Within MACE-MPA-0 (machine-learned potential), rhombohedral PbB2HfO6 (space group R-3) is found to have a ΔH_f of -2.73 eV atom⁻¹.
Within Stillinger-Weber (force field), orthorhombic CdHg4Te5 (space group Imm2) is found to have a lowest q = 0 optical phonon frequency ν_opt (minus sign if imaginary) of 33.13 1/cm.
orthorhombic KIn2 (space group Imma) was studied in r²SCAN+SOC, where its N(E) within ~0.2 eV of E_F equals 0.558 states/eV per atom.
Within SevenNet-0 (machine-learned potential), rhombohedral Cd2Pt3Si (space group R-3m) is found to have an elastic constant C44 of 10.44 GPa, an isotropic Poisson ratio (VRH) of 0.435, an isotropic aggregate V_P of 3.672 km/s, an aggregate shear-wave velocity V_S of 1.247 km/s and an elastic Debye temperature θ_D of 164.1 K.
Within DFT-PBEsol, orthorhombic Rb2Na2MgZn3P4 (space group Fmm2) is found to have a hole effective mass m_h* harmonically averaged over directions of 0.506 m_0, a Hill shear modulus of 17.21 GPa, a VRH-averaged elastic modulus E of 42.83 GPa, a frequency of the highest optical mode at Γ in the computed cell of 346.8 1/cm, an isotropic Poisson ratio (VRH) of 0.245 and an isotropic aggregate V_P of 3.861 km/s.
Within HISS, Nb3TaMo4 (space group P4/mmm) is found to have a lowest q = 0 optical phonon frequency ν_opt (minus sign if imaginary) of 46.35 1/cm.
rhombohedral Cd4ZnSe2Te3 (space group R3m) was studied in DFT-PBEsol (remark: without LO-TO splitting), where its ω_max(Γ) equals 192 1/cm.
monoclinic Cu2Ag2In (space group Cm) was studied in SG4, where its ΔH_f equals 0.02 eV atom⁻¹.
rhombohedral SrIn2P2 (space group R-3m) was studied in DFT-r2SCAN (remark: without LO-TO splitting), where its ω_max(Γ) equals 279 1/cm.
Within rev-vdW-DF2, Ba4SrTe5 (space group R-3m) is found to have a bulk modulus K of 34 GPa.
Zr2CB (space group P4mm) was studied in vdW-DF2, where its ΔH_f equals -0.66 eV atom⁻¹.
CoPd7 (space group Fm-3m) was studied in PBEsol+SOC, where its maximum site-projected spin moment equals 2.111 μB and its magnitude of the largest atomic orbital magnetic moment equals 0.149 μB.
monoclinic La2SeSPo (space group Cm) was studied in DFT-r2SCAN, where its theoretical band gap E_g equals 1.92 eV.
Al4P3As (space group Pmm2) was studied in AK13, where its theoretical band gap E_g equals 2.68 eV.
CuBiZrS4 (space group Imma) was studied in DFT-PBEsol (remark: doubtful: the gap is so narrow that the bands may be crossed or inverted), where its theoretical band gap E_g equals 0.11 eV.
tetragonal Mg4HgO5 (space group I4/m) was studied in DFT (LDA), where its elastic constant C33 equals 275.6 GPa, its elastic constant C44 equals 103.6 GPa, its isotropic Poisson ratio (VRH) equals 0.255, its isotropic aggregate V_P equals 6.834 km/s, its aggregate shear-wave velocity V_S equals 3.920 km/s and its elastic Debye temperature θ_D equals 596.8 K.
SnSSe (space group P21/m) was studied in DFT-HSE06, where its theoretical band gap E_g equals 1.45 eV. In the lab, SnSSe (alloy, P-3m1) shows a band gap of 1.59 eV (nanostructure, diffuse reflectance).
Within DFT-r2SCAN, orthorhombic Ca2Y2AgAuTe6 (space group Amm2) (ε_biax = -2% in the (001) plane) is found to have an average volume per atom of 29.0 A^3/atom.
Heusler LiPd2Si was studied in DFT-PBEsol (remark: without LO-TO splitting), where its ω_max(Γ) equals 443 1/cm.
Within DFT-PBEsol, orthorhombic VMoIrAu (space group Pmmm) is found to have a lowest q = 0 optical phonon frequency ν_opt (minus sign if imaginary) of 63.41 1/cm.
Within DFT-PBEsol, monoclinic Hg4S2SeTe (space group Cm) (lattice parameters set to Pb4S2SeTe values) (remark: without LO-TO splitting) is found to have an ω_max(Γ) of 270 1/cm.
monoclinic GaAl2BSb4 (space group Pm) was studied in DFT-PBEsol, where its bulk modulus K equals 61 GPa.
Within DFT-r2SCAN, monoclinic Al2HfO5 (space group C2/c) (remark: without LO-TO splitting) is found to have an ω_max(Γ) of 819 1/cm.
Within DFT-r2SCAN, rhombohedral In3Al5P6Sb2 (space group R3m) is found to have a N(E) within ~0.4 eV of E_F of 0.061 states/eV per atom.